Relaxed structures from a DFT study of interstitial Co in GeO2 (P42/mnm)

They can include metastable forms and reference structures, such as a clean host or a free molecule. Learned potentials proposed many of the starting structures, and made any amorphous part.

A periodic cell (CoGe78O156, charge +1, atomic moments summing to 2 μB), relaxed in r2SCAN with forces of up to 0.12 eV/Å left:
235
Lattice="0 13.235 2.8701 -13.235 0 2.8701 8.8233 4.4117 11.4803" pbc="T T T"
O -5.273 0.862 1.433
Ge -2.229 2.24 1.443
O -0.889 5.293 1.437
O -0.897 0.85 1.474
O 1.348 1.382 2.837
O -7.464 1.384 2.868
O -3.076 1.361 2.871
O -10.1 3.134 2.87
O -5.75 3.071 2.869
O -1.346 3.075 2.868
Ge -4.412 4.419 2.874
Ge -0.02 4.454 2.885
O -7.459 5.779 2.87
O -3.078 5.764 2.873
O 1.34 5.785 2.881
O -5.75 7.477 2.87
O -1.366 7.476 2.873
Ge -0.022 8.801 2.872
O -3.083 10.155 2.871
O -1.409 11.828 2.871
O -9.753 0.823 4.249
Ge -6.606 2.231 4.314
Ge -2.204 2.208 4.303
Ge 2.19 2.212 4.306
Ge -11.026 2.366 4.319
O -7.942 3.581 4.311
O -3.551 3.557 4.305
O 0.853 3.568 4.302
O -12.37 3.665 4.329
O -9.67 5.291 4.314
O -5.27 5.269 4.312
O -0.872 5.281 4.32
Ge -11.029 6.626 4.307
Ge -6.598 6.62 4.312
Ge -2.222 6.619 4.311
Ge 2.206 6.621 4.314
O -7.943 7.955 4.302
O -3.558 7.965 4.308
O 0.847 7.959 4.315
O -9.667 9.628 4.298
O -5.272 9.675 4.312
O -0.869 9.674 4.313
Ge -6.607 11.013 4.303
Ge -2.242 10.99 4.332
O -3.558 12.373 4.308
O 0.86 12.273 4.373
O -7.508 1.363 5.723
O -5.753 3.064 5.749
O -1.345 3.064 5.737
O 3.062 3.066 5.735
Ge -8.801 4.44 5.747
Ge -4.404 4.409 5.744
Ge 0 4.413 5.748
O -7.461 5.768 5.747
O -3.07 5.759 5.748
O 1.345 5.757 5.746
O -10.166 7.477 5.745
O -5.75 7.471 5.75
O -1.361 7.472 5.747
Ge -8.797 8.789 5.744
Ge -4.415 8.809 5.748
O -11.892 10.122 5.74
O -7.484 10.172 5.742
O -10.106 11.746 5.739
O -5.77 11.89 5.74
O -1.354 11.88 5.739
Co -11.36 13.219 5.739
Ge -8.695 13.25 5.739
Ge -4.415 13.241 5.742
O -10.146 3.085 5.758
O 3.065 7.469 5.752
Ge -0.018 8.801 5.753
O 1.355 10.113 5.779
O -3.081 10.16 5.76
Ge 0.025 13.224 5.755
Ge -6.63 2.204 7.172
Ge -2.206 2.202 7.169
O -7.96 3.563 7.179
O -3.548 3.551 7.175
O 0.858 3.555 7.179
O 5.268 3.554 7.178
O -9.675 5.281 7.181
O -5.266 5.265 7.179
O -0.864 5.268 7.182
O 3.549 5.268 7.179
Ge -6.603 6.609 7.19
Ge -2.209 6.612 7.185
Ge 2.2 6.613 7.183
O 0.842 7.944 7.188
O -7.945 7.952 7.186
O -3.553 7.96 7.183
O -9.669 9.627 7.185
O -5.273 9.673 7.178
O -0.867 9.678 7.181
O 3.557 9.672 7.176
Ge -11.024 10.901 7.213
Ge -6.607 11.015 7.179
Ge -2.205 11.034 7.181
Ge 2.212 11.019 7.186
O -7.953 12.386 7.184
O -3.559 12.38 7.172
O 0.873 12.377 7.185
O -5.281 14.097 7.173
O -0.852 14.093 7.167
O -5.759 3.061 8.606
O -1.342 3.058 8.604
O 3.061 3.067 8.612
Ge -8.825 4.414 8.614
Ge -4.41 4.402 8.608
Ge -0.004 4.409 8.615
Ge 4.407 4.412 8.611
O -7.467 5.754 8.621
O -3.072 5.756 8.617
O 1.34 5.753 8.62
O 5.751 5.767 8.614
O -5.748 7.47 8.622
O -1.353 7.471 8.621
O 3.062 7.47 8.616
Ge -8.807 8.798 8.625
Ge -4.406 8.823 8.612
Ge -0.006 8.821 8.614
Ge 4.403 8.824 8.61
O -7.485 10.173 8.608
O -3.067 10.177 8.611
O 1.346 10.168 8.611
O -10.163 11.851 8.604
O -5.764 11.889 8.606
O -1.347 11.896 8.607
O 3.067 11.888 8.607
Ge -8.852 13.234 8.605
Ge -4.417 13.239 8.607
Ge -0.001 13.239 8.611
Ge 4.402 13.244 8.602
O -3.065 14.583 8.603
O 1.338 14.591 8.607
O -3.538 3.546 10.035
Ge -2.221 6.616 10.048
Ge 2.194 6.613 10.048
Ge 6.596 6.649 10.039
O 0.861 7.971 10.047
O 5.264 7.978 10.049
O -5.282 9.691 10.033
O -0.855 9.693 10.043
O 3.545 9.685 10.041
Ge -6.633 11.04 10.04
Ge -2.205 11.042 10.042
Ge 2.203 11.035 10.038
O -7.976 12.39 10.035
O -3.559 12.384 10.037
O 0.861 12.381 10.041
O 5.257 12.384 10.036
O -9.707 14.091 10.032
O -5.283 14.096 10.037
O -0.859 14.096 10.04
O 3.54 14.096 10.037
Ge 2.203 15.448 10.043
O 0.854 3.557 10.053
O -5.26 5.261 10.052
O -0.88 5.26 10.056
O 3.549 5.268 10.053
Ge -6.608 6.61 10.053
O -7.956 7.959 10.057
O -3.555 7.977 10.054
Ge -4.386 4.394 11.465
Ge -0.026 4.404 11.482
Ge 4.405 4.408 11.481
Ge 8.535 4.394 11.481
O -3.063 5.789 11.515
O 1.32 5.769 11.496
O 5.776 5.755 11.482
O -5.753 7.481 11.485
O -1.322 7.491 11.463
O 3.07 7.476 11.471
O 7.485 7.478 11.481
Ge 4.4 8.841 11.477
Ge -4.432 8.866 11.467
Ge 0.019 8.851 11.476
O -7.49 10.177 11.473
O -3.071 10.195 11.467
O 1.357 10.183 11.476
O 5.739 10.182 11.475
O -5.775 11.897 11.47
O -1.347 11.9 11.475
O 3.066 11.89 11.473
O 7.454 11.893 11.476
Ge -4.421 13.236 11.472
Ge 0.002 13.238 11.473
Ge 4.394 13.236 11.472
O -7.489 14.589 11.474
O -3.066 14.577 11.471
O 1.345 14.587 11.477
O 5.74 14.574 11.46
O -5.307 5.259 12.877
Ge 2.217 6.642 12.905
Ge -2.202 6.777 12.902
O 0.881 7.992 12.909
O 5.262 7.979 12.909
O -3.545 8.076 12.891
O -5.3 9.705 12.91
O -0.849 9.703 12.906
O 3.547 9.685 12.917
Ge -6.641 11.043 12.906
Ge -2.208 11.04 12.908
Ge 2.218 11.039 12.91
Ge 6.593 11.039 12.912
O -3.572 12.364 12.902
O 0.871 12.375 12.905
O 5.26 12.383 12.909
O -5.28 14.093 12.907
O -0.847 14.087 12.909
O 3.545 14.095 12.912
O 7.955 14.087 12.91
Ge -6.618 15.446 12.906
Ge -2.196 15.426 12.898
Ge 2.2 15.443 12.914
Ge 6.581 15.401 12.889
O 5.268 16.784 12.916
O -0.928 5.232 12.969
Ge -4.436 8.871 14.349
O -3.071 10.194 14.348
O -1.343 11.888 14.345
Ge -4.432 13.215 14.338
Ge 0.017 13.214 14.337
Ge 4.401 13.231 14.349
O -3.054 14.521 14.309
O -3.173 6.138 14.351
Ge 0.038 8.87 14.35
O 1.345 14.58 14.352
O -5.765 16.289 14.351
O -1.338 16.26 14.354
O 3.064 16.294 14.351
Ge -2.2 15.312 15.746
O -3.55 16.682 15.718
O -3.566 12.372 15.782
O 0.872 16.796 15.775

A periodic cell (CoGe78O156, charge +2, atomic moments summing to 1 μB), relaxed in r2SCAN:
235
Lattice="0 13.235 2.8701 -13.235 0 2.8701 8.8233 4.4117 11.4803" pbc="T T T"
O -5.27 0.864 1.433
Ge -2.234 2.242 1.44
O -0.884 5.289 1.441
O -0.886 0.858 1.451
O 1.357 1.376 2.839
O -7.427 1.407 2.869
O -3.069 1.358 2.869
O -5.742 3.083 2.869
O -1.346 3.072 2.867
Ge -4.406 4.425 2.874
Ge -0.021 4.443 2.885
O -7.459 5.77 2.869
O -3.073 5.763 2.871
O 1.342 5.768 2.874
O -5.75 7.473 2.869
O -1.364 7.466 2.872
Ge -0.032 8.787 2.871
O -3.082 10.153 2.871
O -1.397 11.829 2.872
O -9.731 0.828 4.233
O 0.907 12.411 4.234
Ge -6.582 2.246 4.324
Ge -2.205 2.211 4.306
Ge 2.199 2.214 4.315
Ge -11.043 2.362 4.333
O -12.392 3.624 4.311
O -7.953 3.567 4.306
O -3.55 3.556 4.307
O 0.856 3.559 4.3
O -9.676 5.274 4.31
O -5.264 5.268 4.314
O -0.868 5.275 4.319
Ge -11.029 6.618 4.305
Ge -6.593 6.612 4.311
Ge -2.218 6.611 4.311
Ge 2.208 6.611 4.311
O -7.939 7.947 4.299
O -3.551 7.96 4.306
O 0.855 7.961 4.31
O -9.667 9.612 4.299
O -5.261 9.667 4.314
O -0.87 9.669 4.307
Ge -6.59 10.995 4.301
Ge -2.24 10.99 4.325
O -3.554 12.373 4.308
O -7.503 1.361 5.718
O -1.344 3.063 5.74
O 3.068 3.065 5.741
Ge -8.796 4.437 5.749
Ge -4.396 4.412 5.749
Ge 0.002 4.409 5.747
O -7.458 5.762 5.745
O -3.065 5.756 5.749
O 1.346 5.754 5.744
O -10.163 7.464 5.742
O -5.746 7.468 5.748
O -1.357 7.467 5.745
O 3.067 7.465 5.747
Ge -8.786 8.771 5.741
Ge -4.403 8.8 5.747
Ge -0.023 8.797 5.747
O -11.91 10.13 5.74
O -7.48 10.168 5.741
O -10.075 11.697 5.739
O -5.771 11.89 5.739
O -1.322 11.878 5.718
Co -11.03 13.236 5.74
Ge -4.408 13.241 5.741
Ge 0.016 13.248 5.744
Ge -8.58 13.268 5.739
O -10.147 3.081 5.758
O -5.75 3.069 5.759
O -3.07 10.164 5.759
O 1.322 10.159 5.755
Ge -6.626 2.201 7.179
O -7.957 3.556 7.179
O -3.545 3.551 7.182
O 0.859 3.55 7.179
O 5.279 3.555 7.184
O -9.673 5.274 7.181
O -5.259 5.264 7.184
O -0.86 5.265 7.182
O 3.553 5.266 7.179
Ge -6.595 6.604 7.189
Ge -2.203 6.608 7.185
Ge 2.203 6.61 7.179
O -7.94 7.945 7.185
O -3.545 7.956 7.184
O 0.853 7.957 7.178
O -9.668 9.612 7.18
O -5.261 9.666 7.175
O -0.863 9.678 7.176
O 3.549 9.677 7.162
Ge -11.015 10.875 7.201
Ge -6.588 10.997 7.18
Ge -2.195 11.036 7.178
Ge 2.209 11.029 7.18
O -7.94 12.38 7.189
O -3.548 12.38 7.168
O 0.874 12.389 7.16
O -5.273 14.098 7.175
O -0.851 14.099 7.164
O -5.752 3.061 8.614
O -1.343 3.061 8.613
O 3.062 3.065 8.614
Ge -8.817 4.412 8.616
Ge -4.406 4.403 8.616
Ge -0.001 4.406 8.613
Ge 4.408 4.412 8.613
O -7.463 5.753 8.621
O -3.065 5.753 8.62
O 1.34 5.752 8.617
O 5.757 5.763 8.617
O -5.746 7.47 8.622
O -1.345 7.471 8.617
O 3.059 7.472 8.612
Ge -8.803 8.79 8.623
Ge -4.398 8.819 8.614
Ge 0 8.824 8.61
Ge 4.396 8.829 8.606
O -7.483 10.169 8.604
O -3.061 10.176 8.609
O 1.344 10.176 8.604
O -10.182 11.864 8.576
O -5.757 11.884 8.605
O -1.341 11.895 8.604
O 3.064 11.895 8.601
Ge -8.841 13.229 8.612
Ge -4.409 13.236 8.608
Ge -0.001 13.241 8.607
Ge 4.406 13.244 8.605
O -3.063 14.582 8.606
O 1.343 14.586 8.607
Ge -2.211 6.618 10.04
Ge 2.193 6.612 10.043
Ge 6.588 6.651 10.041
O 0.861 7.969 10.045
O 5.26 7.981 10.045
O -5.277 9.688 10.032
O -0.854 9.691 10.042
O 3.544 9.691 10.036
Ge -6.626 11.035 10.038
Ge -2.204 11.037 10.041
Ge 2.202 11.039 10.035
O -7.978 12.382 10.034
O -3.554 12.382 10.042
O 0.859 12.382 10.038
O 5.259 12.383 10.037
O -9.7 14.09 10.028
O -5.28 14.093 10.037
O -0.86 14.097 10.041
O 3.544 14.097 10.039
Ge -2.205 15.438 10.043
Ge 2.204 15.444 10.047
O 0.85 3.548 10.056
O -3.535 3.557 10.063
O -5.257 5.266 10.058
O -0.875 5.258 10.06
O 3.547 5.267 10.053
Ge -6.609 6.613 10.053
O -7.958 7.96 10.058
O -3.55 7.97 10.058
Ge -4.394 4.419 11.479
Ge -0.017 4.399 11.476
Ge 4.407 4.407 11.481
O -3.053 5.784 11.515
O 1.321 5.77 11.502
O 5.77 5.758 11.482
O -5.753 7.478 11.487
O -1.323 7.488 11.465
O 3.07 7.484 11.462
O 7.479 7.48 11.48
Ge 4.402 8.848 11.473
Ge -4.432 8.857 11.467
Ge 0.021 8.851 11.474
O -7.49 10.177 11.469
O -3.068 10.182 11.473
O 1.356 10.181 11.475
O 5.746 10.179 11.472
O -5.772 11.895 11.47
O -1.347 11.893 11.477
O 3.065 11.891 11.471
O 7.457 11.886 11.475
Ge -4.418 13.236 11.475
Ge -0.003 13.239 11.473
Ge 4.396 13.236 11.472
O -7.484 14.587 11.478
O -3.068 14.583 11.48
O 1.343 14.584 11.481
O 5.749 14.579 11.462
O -5.295 5.268 12.901
Ge 2.239 6.659 12.896
Ge -2.22 6.773 12.89
O -3.567 8.035 12.91
O 0.869 7.979 12.913
O 5.26 7.981 12.907
O -5.296 9.702 12.905
O -0.856 9.687 12.91
O 3.551 9.688 12.914
Ge -6.641 11.043 12.902
Ge -2.209 11.036 12.909
Ge 2.218 11.036 12.909
Ge 6.593 11.035 12.91
O -3.563 12.373 12.91
O 0.868 12.372 12.901
O 5.263 12.38 12.907
O -5.278 14.092 12.912
O -0.856 14.088 12.921
O 3.549 14.091 12.914
O 7.952 14.081 12.914
Ge -6.609 15.448 12.913
Ge -2.198 15.433 12.904
Ge 2.204 15.437 12.915
Ge 6.582 15.402 12.897
O 5.273 16.785 12.916
O -0.908 5.236 12.987
Ge -4.449 8.876 14.349
Ge 0.031 8.86 14.35
O -3.072 10.183 14.348
O -1.343 11.879 14.346
Ge -4.439 13.211 14.342
Ge 0.021 13.204 14.335
Ge 4.406 13.224 14.347
O -3.088 14.566 14.332
O -3.161 5.951 14.352
O -1.325 7.518 14.351
O 1.346 14.575 14.354
O -5.732 16.286 14.374
O -1.357 16.271 14.381
O 3.069 16.289 14.352
Ge 8.58 17.614 14.351
O -3.559 12.374 15.781
Ge -2.192 15.285 15.757
O 0.885 16.789 15.77
O -3.504 16.819 15.858

A periodic cell (CoGe32O64, charge +3), relaxed in HSE06 with forces of up to 0.20 eV/Å left:
97
Lattice="0 8.8233 -5.7402 8.8233 0 -5.7402 -8.8233 0 -5.7402" pbc="T T T"
O 0.972 8.082 -15.938
O -1.298 7.458 -14.377
O 1.298 5.788 -14.346
Ge 4.382 8.789 -14.328
O 0.833 3.627 -12.917
O -0.884 5.264 -12.913
Ge -2.168 6.607 -12.913
Ge 2.19 6.627 -12.903
O -3.514 7.992 -12.935
O 0.865 8.003 -12.926
O 5.258 7.966 -12.914
O 1.235 1.516 -11.474
O -1.358 3.04 -11.474
O 3.053 3.098 -11.474
Ge -4.389 4.388 -11.474
Ge -0.046 4.443 -11.474
Ge 4.409 4.449 -11.474
O -3.076 5.792 -11.474
O 1.314 5.793 -11.474
O 5.731 5.775 -11.474
O -5.669 7.316 -11.474
O 7.423 7.42 -11.474
O -1.352 7.488 -11.474
O 3.054 7.465 -11.474
Ge 4.387 8.809 -11.474
Ge 8.509 8.814 -11.474
O -0.922 0.838 -10.013
Ge -2.268 2.224 -10.038
Ge 2.159 2.377 -10.012
O -3.552 3.566 -10.034
O 0.833 3.627 -10.031
O 5.274 3.579 -10.049
O -5.27 5.203 -10.032
O -0.884 5.264 -10.035
O 3.532 5.264 -10.027
Ge -6.596 6.454 -10.014
Ge -2.168 6.607 -10.035
Ge 2.19 6.627 -10.046
Ge 6.578 6.589 -10.019
O -3.514 7.992 -10.013
O 0.864 8.003 -10.022
O 5.258 7.966 -10.034
Ge 0.006 0.042 -8.588
O -3.137 1.373 -8.572
O 1.339 1.389 -8.637
O 5.687 1.373 -8.636
O -5.734 3.043 -8.603
O 3.089 3.043 -8.605
O 7.461 3.05 -8.585
O -1.362 3.05 -8.623
Ge -4.393 4.409 -8.587
Ge -0.044 4.421 -8.586
Ge 4.43 4.409 -8.622
Ge 8.779 4.421 -8.622
O -3.075 5.779 -8.622
O 1.298 5.788 -8.602
O 5.748 5.779 -8.586
O -5.775 7.441 -8.637
O 3.048 7.441 -8.571
O -1.298 7.458 -8.572
Ge 4.381 8.789 -8.62
O 3.522 0.828 -7.186
O -0.872 0.864 -7.175
Ge -2.192 2.242 -7.188
Ge 2.197 2.204 -7.164
Ge 6.555 2.224 -7.17
Ge -6.664 2.377 -7.196
O -3.55 3.579 -7.159
O 0.855 3.567 -7.181
O 5.271 3.566 -7.174
O 3.554 5.203 -7.176
O -5.292 5.263 -7.181
O -0.887 5.252 -7.159
Ge 2.228 6.454 -7.194
Ge -2.246 6.589 -7.189
O -5.409 0.748 -7.011
O 0.972 8.083 -7.009
Co -6.629 0.003 -5.734
Ge -4.122 0.017 -5.734
Ge -0.001 0.021 -5.734
O 5.737 1.34 -5.734
O -3.037 1.41 -5.734
O 1.333 1.365 -5.734
O 3.072 3.037 -5.734
O -1.344 3.056 -5.734
Ge -0.022 4.382 -5.734
O 1.333 5.733 -5.734
O -5.408 0.748 -4.458
O 3.521 0.828 -4.282
O -0.872 0.864 -4.294
Ge -2.192 2.242 -4.281
Ge 2.197 2.204 -4.304
O 0.855 3.567 -4.287
O -0.887 5.252 -4.309
Ge 0.005 0.042 -2.88
O 1.338 1.389 -2.831
O -0.922 0.839 -1.455

A periodic cell (CoGe32O64, charge +2, net moment 1 μB), relaxed in HSE06 with forces of up to 0.19 eV/Å left:
97
Lattice="0 8.8233 -5.7402 8.8233 0 -5.7402 -8.8233 0 -5.7402" pbc="T T T"
O 0.883 8.015 -15.859
O -1.331 7.459 -14.362
O 1.311 5.773 -14.339
Ge 4.38 8.818 -14.342
O 0.84 3.622 -12.918
O -0.881 5.268 -12.91
Ge -2.184 6.609 -12.909
Ge 2.196 6.627 -12.905
O -3.524 7.989 -12.924
O 0.859 7.99 -12.918
O 5.249 7.971 -12.919
O 1.242 1.535 -11.474
O -1.357 3.049 -11.474
O 3.063 3.098 -11.474
Ge -0.035 4.44 -11.474
Ge 4.411 4.439 -11.474
O -3.078 5.782 -11.474
O 1.326 5.788 -11.474
O 5.73 5.771 -11.474
O -5.677 7.296 -11.474
O 7.403 7.431 -11.474
O -1.355 7.484 -11.474
O 3.055 7.469 -11.474
Ge 4.39 8.817 -11.474
Ge 8.547 8.792 -11.474
O -0.913 0.842 -10.025
Ge -2.252 2.221 -10.04
Ge 2.174 2.352 -10.013
O -3.555 3.562 -10.037
O 0.84 3.622 -10.03
O 5.275 3.571 -10.044
O -5.277 5.208 -10.031
O -0.881 5.268 -10.038
O 3.539 5.265 -10.03
Ge -6.611 6.479 -10.014
Ge -2.184 6.609 -10.039
Ge 2.196 6.627 -10.043
Ge 6.571 6.595 -10.017
O -3.524 7.989 -10.024
O 0.859 7.99 -10.03
O 5.248 7.971 -10.029
Ge 0.007 0.013 -8.602
O -3.105 1.372 -8.586
O 1.342 1.379 -8.633
O 5.719 1.372 -8.621
O -5.747 3.058 -8.609
O -1.355 3.058 -8.622
O 3.076 3.059 -8.599
O 7.468 3.058 -8.586
Ge -4.4 4.407 -8.592
Ge -0.037 4.423 -8.592
Ge 4.424 4.407 -8.616
Ge 8.786 4.423 -8.617
O -3.082 5.772 -8.622
O 1.311 5.773 -8.609
O 5.742 5.772 -8.586
O -5.779 7.45 -8.633
O -1.332 7.459 -8.587
O 3.044 7.45 -8.575
Ge 4.379 8.818 -8.606
O 3.527 0.841 -7.178
O -0.862 0.86 -7.18
Ge -2.184 2.235 -7.19
Ge 2.19 2.203 -7.166
Ge 6.571 2.221 -7.167
Ge -6.649 2.352 -7.195
O -3.549 3.571 -7.164
O 0.847 3.565 -7.178
O 5.268 3.562 -7.17
O 3.547 5.208 -7.177
O -5.284 5.265 -7.178
O -0.888 5.259 -7.164
Ge 2.213 6.479 -7.193
Ge -2.253 6.595 -7.191
O -5.32 0.816 -7.089
O 0.882 8.014 -7.089
Co -6.63 0.003 -5.734
Ge -4.161 0.039 -5.734
Ge -0.004 0.014 -5.734
O 5.741 1.345 -5.734
O -3.017 1.399 -5.734
O 1.332 1.362 -5.734
O 3.06 3.042 -5.734
O -1.343 3.061 -5.734
Ge -0.025 4.392 -5.734
Ge 4.422 4.39 -5.734
O 1.323 5.732 -5.734
O -5.319 0.816 -4.379
O 3.527 0.841 -4.29
O -0.862 0.86 -4.288
Ge -2.184 2.236 -4.278
Ge 2.19 2.203 -4.302
O 0.847 3.566 -4.29
O -0.888 5.259 -4.305
Ge 0.007 0.013 -2.866
O 1.342 1.379 -2.835
O -0.913 0.842 -1.444

A periodic cell (CoGe32O64, charge +1, net moment 2 μB), relaxed in HSE06 with forces of up to 0.16 eV/Å left:
97
Lattice="0 8.8233 -5.7402 8.8233 0 -5.7402 -8.8233 0 -5.7402" pbc="T T T"
O 0.853 7.868 -15.697
O 1.355 5.729 -14.316
O -1.362 7.467 -14.342
Ge 0.029 8.81 -14.328
Ge 4.379 8.822 -14.349
O 0.85 3.643 -12.928
O -0.884 5.279 -12.905
Ge -2.203 6.623 -12.901
Ge 2.215 6.617 -12.901
O -3.549 7.987 -12.912
O 0.865 7.973 -12.897
O 5.259 7.974 -12.916
O 1.28 1.732 -11.474
O -1.354 3.052 -11.474
O 3.136 3.141 -11.474
Ge -0.025 4.441 -11.474
Ge 4.443 4.441 -11.474
O -3.083 5.779 -11.474
O 1.348 5.777 -11.474
O 5.753 5.767 -11.474
O -5.715 7.338 -11.474
O 7.402 7.424 -11.474
O -1.36 7.486 -11.474
O 3.069 7.471 -11.474
Co -7 8.791 -11.474
Ge 4.399 8.819 -11.474
Ge 8.487 8.812 -11.474
O 0.865 7.973 -10.052
O -0.907 0.843 -10.001
Ge -2.243 2.228 -10.033
Ge 2.206 2.367 -10.028
O -3.557 3.56 -10.043
O 0.849 3.643 -10.02
O 5.297 3.575 -10.033
O -5.27 5.222 -10.031
O -0.885 5.279 -10.043
O 3.573 5.278 -10.033
Ge -6.617 6.502 -10.002
Ge -2.202 6.623 -10.047
Ge 2.215 6.617 -10.047
Ge 6.574 6.595 -10.005
O -3.549 7.987 -10.036
O 5.259 7.974 -10.032
O -3.096 1.369 -8.59
O 1.349 1.382 -8.633
O 5.728 1.368 -8.618
O -5.743 3.07 -8.614
O -1.351 3.059 -8.617
O 3.081 3.07 -8.594
O 7.473 3.059 -8.591
Ge -4.396 4.412 -8.595
Ge -0.028 4.43 -8.599
Ge 4.427 4.412 -8.613
Ge 8.796 4.43 -8.609
O 1.355 5.729 -8.632
O -3.08 5.767 -8.626
O 5.744 5.767 -8.582
O -5.753 7.444 -8.609
O 3.071 7.444 -8.6
O -1.362 7.467 -8.606
Ge 0.029 8.81 -8.621
Ge 4.38 8.822 -8.599
O 0.853 7.868 -7.251
O -0.852 0.854 -7.176
O 3.539 0.851 -7.174
Ge -2.189 2.218 -7.183
Ge 2.186 2.2 -7.168
Ge 6.58 2.228 -7.176
Ge -6.617 2.367 -7.18
O -3.526 3.575 -7.175
O 0.842 3.559 -7.176
O 5.266 3.56 -7.165
O 3.553 5.222 -7.177
O -5.25 5.278 -7.176
O -0.877 5.267 -7.169
Ge 2.206 6.503 -7.206
Ge -2.25 6.595 -7.203
O -5.329 0.823 -7.116
Ge -4.286 0.034 -5.734
Ge -0.002 0.004 -5.734
O 5.762 1.343 -5.734
O -3.039 1.377 -5.734
O 1.337 1.355 -5.734
O 3.055 3.048 -5.734
O -1.345 3.056 -5.734
Ge -0.013 4.396 -5.734
Ge 4.41 4.397 -5.734
O 1.336 5.722 -5.734
O -5.329 0.823 -4.352
O -0.852 0.854 -4.292
O 3.539 0.851 -4.294
Ge -2.189 2.218 -4.285
Ge 2.186 2.2 -4.3
O 0.842 3.559 -4.291
O -0.877 5.267 -4.298
O 1.349 1.382 -2.835
O -0.907 0.843 -1.468

A periodic cell (CoGe32O64, charge +3), relaxed in DD-RSH-CAM with forces of up to 0.17 eV/Å left:
97
Lattice="0 8.8233 -5.7402 8.8233 0 -5.7402 -8.8233 0 -5.7402" pbc="T T T"
O 0.96 8.097 -15.943
O -1.312 7.461 -14.378
O 1.31 5.781 -14.347
Ge 4.384 8.783 -14.33
O 0.821 3.63 -12.913
O -0.875 5.272 -12.917
Ge -2.167 6.607 -12.91
Ge 2.191 6.628 -12.905
O -3.521 7.989 -12.929
O 0.859 8.002 -12.93
O 5.249 7.961 -12.913
O 1.268 1.532 -11.474
O -1.375 3.049 -11.474
O 3.049 3.11 -11.474
Ge -4.385 4.38 -11.474
Ge 4.41 4.449 -11.474
Ge -0.052 4.45 -11.474
O -3.062 5.781 -11.474
O 1.322 5.794 -11.474
O 5.739 5.767 -11.474
O -5.705 7.3 -11.474
O 7.405 7.417 -11.474
O -1.353 7.488 -11.474
O 3.044 7.471 -11.474
Ge 4.386 8.811 -11.474
Ge 8.501 8.795 -11.474
O -0.916 0.841 -10.019
Ge -2.27 2.223 -10.036
Ge 2.151 2.388 -10.017
O -3.562 3.558 -10.032
O 0.821 3.63 -10.035
O 5.267 3.576 -10.048
O -5.257 5.201 -10.034
O -0.875 5.272 -10.032
O 3.545 5.268 -10.028
Ge -6.588 6.442 -10.016
Ge -2.167 6.607 -10.038
Ge 2.191 6.628 -10.043
Ge 6.573 6.585 -10.018
O -3.521 7.989 -10.019
O 0.859 8.001 -10.018
O 5.249 7.962 -10.035
Ge 0.003 0.048 -8.59
O -3.125 1.369 -8.57
O 1.342 1.393 -8.638
O 5.699 1.369 -8.638
O -5.747 3.05 -8.601
O 3.076 3.05 -8.608
O -1.368 3.054 -8.623
O 7.455 3.055 -8.585
Ge -4.394 4.408 -8.585
Ge -0.043 4.423 -8.585
Ge 4.43 4.407 -8.623
Ge 8.781 4.423 -8.623
O -3.068 5.777 -8.624
O 1.31 5.781 -8.601
O 5.755 5.777 -8.584
O -5.779 7.438 -8.638
O 3.044 7.438 -8.57
O -1.312 7.461 -8.57
Ge 4.384 8.783 -8.618
O 3.528 0.829 -7.19
O -0.862 0.869 -7.173
Ge -2.187 2.245 -7.19
Ge 2.195 2.202 -7.165
Ge 6.554 2.223 -7.172
Ge -6.672 2.388 -7.192
O -3.556 3.576 -7.161
O 0.842 3.562 -7.18
O 5.261 3.558 -7.176
O 3.566 5.201 -7.174
O -5.279 5.268 -7.18
O -0.88 5.254 -7.161
Ge 2.236 6.442 -7.192
Ge -2.25 6.585 -7.19
O -5.396 0.734 -7.005
O 0.959 8.097 -7.004
Co -6.631 0.005 -5.734
Ge -4.114 0.035 -5.734
Ge 0.002 0.02 -5.734
O 5.74 1.344 -5.734
O -3.019 1.413 -5.734
O 1.343 1.359 -5.734
O 3.064 3.036 -5.734
O -1.352 3.063 -5.734
Ge -0.024 4.381 -5.734
O 1.338 5.721 -5.734
O -5.396 0.733 -4.464
O 3.528 0.829 -4.278
O -0.862 0.869 -4.295
Ge -2.187 2.246 -4.277
Ge 2.195 2.202 -4.303
O 0.842 3.562 -4.288
O -0.88 5.255 -4.307
Ge 0.002 0.048 -2.878
O 1.342 1.393 -2.83
O -0.916 0.841 -1.449
